Li<sub>4</sub>NH, (001) surface slab, around 10 Å in thickness | WC | ionization energy 2.36 eV
monoclinic YSc<sub>2</sub>In<sub>3</sub>N<sub>6</sub> [#12], (100) slab, 20.9 Å thick film | DFT-PBE | ionization energy 4.33 eV
rhombohedral InAlPSb [#160], (11-20) slab, 6.4 Å thick film | DFT-PBEsol | ionization energy 5.08 eV
Zn5S2Se2Te [R3m], (11-20) surface, 6.1 Å film | DFT-PBE | ionization energy 5.71 eV
cubic GaN, (110) slab, 9.7 Å thick film | DFT (r2SCAN) | ionization energy 6.00 eV; vs observed: GaN (P63mc): ionisation energy = 7.5 eV (p-type; sum of electron affinity and band gap)
orthorhombic LiCuBr<sub>2</sub> [#31], (100) slab, 6.0 Å thick film | DFT-PBEsol | ionization energy 5.30 eV
BeZnO2 [I-42d], (110) surface, 4.6 Å film | DFT-PBE | ionization energy 6.24 eV
tetragonal perovskite SrHfO<sub>3</sub>, (100) slab, 11.4 Å thick film | DFT-PBEsol | ionization energy 6.10 eV
cubic CdTe [#216], (110) slab, 13.8 Å thick film | DFT-PBE | ionization energy 5.21 eV; vs observed: ionisation energy = 5.78 eV ((110) face, photothreshold)
In2AlP3 [I-4m2], (100) surface, 4.1 Å film | DFT-PBEsol | ionization energy 5.51 eV
monoclinic Sn<sub>2</sub>S<sub>3</sub>Se [#8], two-dimensional crystal, 4L | r2SCAN+D3(BJ) (remark: doubtful) | ionization energy 6.17 eV
monoclinic Sc<sub>5</sub>InN<sub>6</sub> [#12], (100) slab, 14.3 Å thick film | optB88-vdW | ionization energy 3.75 eV
GaInO3 [R-3], (0001) surface, 18.8 Å film | rSCAN | ionization energy 6.56 eV
rhombohedral Al<sub>4</sub>AsSb<sub>3</sub> [#160], (11-20) slab, 8.5 Å thick film | PBE+D3(BJ) | ionization energy 4.97 eV
LiAsSe2 [Cc], (010) surface, 10.8 Å film | DFT-PBEsol | ionization energy 5.21 eV
zinc blende ZnS, (110) slab, 7.6 Å thick film | DFT-PBEsol | ionization energy 6.05 eV; vs observed: ionisation energy = 7.5 eV ((110) face, photoemission)
Sb<sub>4</sub>SSe<sub>5</sub>, two-dimensional crystal | DFT-PBE | ionization energy 5.30 eV
ilmenite MgTiO<sub>3</sub>, (0001) slab, 14.0 Å thick film | DFT (r2SCAN) | ionization energy 4.51 eV
rhombohedral SnSi<sub>3</sub> [#160], (11-20) slab, H-capped slab of thickness 4.1 Å | HSE06@PBE | ionization energy 5.46 eV
InGaAlAs3 [Cm], (010) surface, 6.2 Å film | revPBE | ionization energy 4.93 eV
rhombohedral Si<sub>2</sub>GeSn [#160], (11-20) slab, H-capped slab of thickness 6.1 Å | DFT-PBE | ionization energy 4.74 eV
rhombohedral Cd<sub>3</sub>Hg<sub>2</sub>S<sub>3</sub>Se<sub>2</sub> [#160], (11-20) slab, 8.6 Å thick film | r2SCAN+D3(BJ)-ATM | ionization energy 5.90 eV
Pb3SSeTe [P3m1], (11-20) surface, 8.9 Å film | DFT (r2SCAN) | ionization energy 4.98 eV
tetragonal NaLuO<sub>2</sub> [#141], (001) slab, 10.1 Å thick film | DFT-PBE | ionization energy 4.36 eV
MgSb2O6 [P42/mnm], (100) surface, 9.5 Å film | DFT-PBE | ionization energy 8.13 eV
rhombohedral GeBi<sub>2</sub>Te<sub>4</sub> [#166], two-dimensional crystal, 1L nanosheet | rev-vdW-DF2 | ionization energy 5.37 eV
orthorhombic GeSiO<sub>4</sub> [#65], (010) slab, 15.3 Å thick film | PBE0@PBE | ionization energy 9.43 eV
tetragonal GaAlSb<sub>2</sub> [#115], (100) slab, 10.9 Å thick film | PBE+D3 | ionization energy 4.64 eV
orthorhombic LiP<sub>5</sub> [#33], (100) slab, 5.3 Å thick film | DFT-PBE | ionization energy 4.56 eV
chalcopyrite CuGaTe<sub>2</sub>, (110) slab, 8.5 Å thick film | HSE03 | ionization energy 5.20 eV
rhombohedral Cs<sub>2</sub>O [#166], (11-20) slab, 6.4 Å thick film | DFT (r2SCAN) | ionization energy 2.18 eV
monoclinic Hf<sub>3</sub>ZrS<sub>5</sub>Se<sub>3</sub> [#6], two-dimensional crystal, 1L nanosheet | r2SCAN+rVV10 | ionization energy 6.24 eV